Simulation summary

At the DFT (LDA) level, Y3Sc2InN6 (space group Cm) (remark: doubtful: it includes the strain energy of another functional's geometry) shows a ΔEf of -1.78 eV per atom. At the vdW-DF-C09 level, ordered InAs0.75Sb0.25 (space group Amm2, orthorhombic) shows a ΔEf of -0.13 eV per atom. At the PET-OMAD-S+D3(BJ) (machine-learned potential) level, In4Se3S (space group P-6m2) shows a ΔEf of -0.46 eV per atom. At the DFT-PBEsol level, HfTiO4 (space group R-3m) shows a ΔEf of -3.16 eV per atom. Experiment gives HfTiO4 (orthorhombic alpha-PbO2 type, disordered, Pbcn) a formation enthalpy of -2034 kJ/mol (powder, 298 K, oxide-melt solution calorimetry with tabulated oxide enthalpies). According to rVV10, GeBi2Sb2Se7 (space group P3m1, trigonal) has a ΔEf of -0.31 eV per atom. At the BLYP level, Zn3S2Se (space group P3m1) (remark: doubtful: it includes the strain energy of another functional's geometry) shows a ΔEf of -0.91 eV per atom. At the PET-MAD-S 1.6 (machine-learned potential) level, AlSc2N3 (space group I4/mmm, tetragonal) shows a ΔEf of -1.87 eV per atom. According to SevenNet-l3i5 (machine-learned potential), La3TaO7 (space group Cmmm) has a ΔEf of -3.37 eV per atom.